Simulation summary

crystal & symmetry & system & experimental value & functional & remark & result \\
\hline
GaAl2N3 & Cm & -0.75% biaxial strain in the (010) plane & - & PET-OMAD-S (machine-learned potential) & - & energy difference ΔE with respect to the unstrained lattice 1.478 meV/atom; mean in-plane stress (negative in compression) -2.896 GPa \\
CdGeBi$_{2}$ & P-4m2 & - & - & LDA & - & formation energy per atom 0.16 eV per atom \\
Ga$_{5}$PAs$_{4}$ & R3m & +0.5% equibiaxial strain in (0001) & - & PET-OMat-S (machine-learned potential) & - & cell volume per atom 23.4 A^3/atom \\
Ti$_{8}$CN$_{3}$ & C222 & - & - & MS2 & - & electronic density of states near the Fermi level (within about 0.4 eV) 0.492 states/eV per atom \\
PtCu$_{5}$ & P2/m & - & - & PBE & - & calculated density 11.15 g/cc; mean NN distance 2.556 Å; unit cell dimension a 4.438 Å; lattice parameter b 2.714 Å; lattice constant c 6.345 Å; lattice parameter β (conventional cell) 92.33 degrees \\
HfSiO4 & P-4m2 & at 5 GPa & HfSiO4 (I41/amd) at ambient pressure: volume = 10.73 Å³/atom (diffraction) & PBEsol & - & cell volume per atom 9.6 A^3/atom \\
silica (SiO$_{2}$) & P3$_{1}$21 & pressurized to 9 GPa & - & BKS (force field) & - & enthalpy difference with respect to the rutile structure 283.9 meV/atom \\
Ti$_{2}$W$_{2}$MoS$_{10}$ & - & 2D sheet, keeping the Nb$_{2}$W$_{2}$MoS$_{10}$ lattice & - & PBEsol & - & vacuum work function 6.05 eV \\
4H-germanium & - & -1.2% equibiaxial strain in (0001) & unstrained Ge (Fd-3m): highest zone-centre phonon = 301 cm⁻¹ (Raman spectroscopy) & PBE & without LO-TO splitting & highest-frequency Γ mode without LO–TO splitting 287 cm^-1 \\
GaAlAs$_{2}$ & P4/mmm & - & - & r2SCAN+rVV10 & - & formation energy per atom -0.16 eV per atom \\
InGaAs$_{2}$ & R-3m & - & - & LAK & - & electronic density of states near the Fermi level (within about 0.2 eV) 0.516 states/eV per atom \\
GaAl$_{2}$Bi$_{3}$ & P3m1 & - & - & PET-MAD-S 1.6 (machine-learned potential) & without LO-TO splitting & highest-frequency Γ mode without LO–TO splitting 302 cm^-1 \\
MnFe2Ni9 & P4/mmm & +1.5% biaxial strain in the (001) plane & - & MEAM (force field) & - & cell volume per atom 11.4 A^3/atom \\
Cd$_{3}$Be$_{3}$S$_{5}$Se & P3m1 & uniaxial ε_[0001] = +2%, ε$_{⊥}$ = 0 & - & PBEsol & - & hole conductivity effective mass (directional harmonic mean) 0.534 m_0; energy difference ΔE with respect to the unstrained lattice 3.540 meV/atom; uniaxial stress (tension positive) 3.089 GPa \\
Ta2Nb2CN3 & P3m1 & +1.5% biaxial strain in the (0001) plane & - & PBE & - & cell volume per atom 11.1 A^3/atom \\
AuCu$_{3}$Sn$_{4}$ & C2 & - & - & r2SCAN & - & cell volume per atom 19.7 A^3/atom \\